Calculated properties

| crystal | symmetry | case | theory | remark | result | lab value |
|---|---|---|---|---|---|---|
| AgIn | P-6m2 | - | DFT (PBEsol) | - | mean atomic volume 20 Å3/atom | - |
| NbSiC2 | P63mc | under 10 GPa | DFT (PBEsol) | - | lowest optical-branch frequency at the BZ center (negative for an imaginary mode) 80.96 cm⁻¹ | - |
| Mo2WTaSi8 | I-4m2 | - | r2SCAN meta-GGA | doubtful: the average over energy may be far from the value at the Fermi level itself, and can even change the other way | DOS within ~0.4 eV of EF 0.226 states/eV per atom | - |
| SnAl6ZnN8 | Pm | -4.5% [010] uniaxial strain | HSE06@PBE | - | calculated energy band gap 3.4 eV | - |
| GaPO4 | I-4 | - | DFT (PBE) | - | mean atomic volume 16 Å3/atom | GaPO4 (P3121): volume 12.60 Å³/atom (173 K, diffraction) |
| CoRhRu2 | P2/m | applied [100]–[010] shear of +1.12% | MACE-MPA-0 (machine-learned potential) | - | strain energy per atom 0.863 meV/atom; shear stress τ 1.839 GPa | - |
| W2S3Se | P-6m2 | P-6m2 ordering, 15% unlike pairs | PBE+D3(BJ) | - | crystal density 8.351 g/cc; avg. NN distance rNN 2.440 angstrom; a 3.183 angstrom; unit-cell parameter c 24.60 angstrom | - |
| CuPt-ordered In2PAs | - | under biaxial strain of -1% in the (0001) plane | DFT (PBE) | - | mean atomic volume 28 Å3/atom | - |